Computed values

According to optB86b-vdW, KNbB2O6 (space group Cm) has a theoretical VBM–CBM gap of 3.5 eV.
According to r2SCAN+rVV10, lithium sulfide (Li2S) (space group P42/mnm) has a magnetic moment per atom of 0.0 μB/atom.
At the DFT (r2SCAN) level, BaAgSn3 intermetallic (space group I4mm) shows a crystallographic density Dx of 6.88 g/cm^3, a cohesive energy per atom of 3.38 eV atom⁻¹ and a DOS at the Fermi level of 0.245 per eV per atom.
At the DFT (r2SCAN) level, ZrRhSb (space group P63mc) shows a magnetic moment per atom of 0.0 μB/atom.
At the linear response in r2SCAN level, Ti2TcB2 (space group P4/mbm) shows an e-ph coupling parameter λ from the r²SCAN meta-GGA of 0.21.
At the r2SCAN+U level, Li6V9O8(PO4)4 (space group P-3m1) shows a formation energy per atom of -2.4 eV atom⁻¹.
According to a learned potential, Reuss's bound at 300 K, on a structure that the potential relaxed and DFT didn't, molybdenum manganese boride (MoMn2B) (space group Cmcm) has a bulk modulus in the Reuss approximation at room temperature computed with a machine-learned force field of 230.1 GPa.
At the DFT (r2SCAN) level, layered perovskite K2MgF4 shows a formation energy per atom of -3.4 eV atom⁻¹.
In experiments on K2Sn2O3 (R-3m), the volume is 21.28 Å³/atom (diffraction). At the r2SCAN+rVV10 level, rhombohedral K2Sn2O3 shows a volume of 21 A^3/atom.
At the DFT (r2SCAN) level, B20 RuGe (space group P213) shows a volume of 14 A^3/atom.
At the r2SCAN+rVV10 level, BaCaNI (space group R3m) shows a formation energy per atom of -1.3 eV atom⁻¹.
According to DFT (r2SCAN), hafnium tantalum oxide (HfTa15O35) (space group P1) (wavelength: 633, thickness: 10) has a lowest of the three principal plasma energies of 0.02 eV, an intermediate-to-maximum principal plasma frequency ratio of 1, an optical transmission window width above the lowest-energy plasmon of 2.21 eV, a reflectivity at 633 nm of 38 %, a negative of the ratio of the real to the imaginary part of the permittivity at 633 nm of 0.00 and a L* value of 48.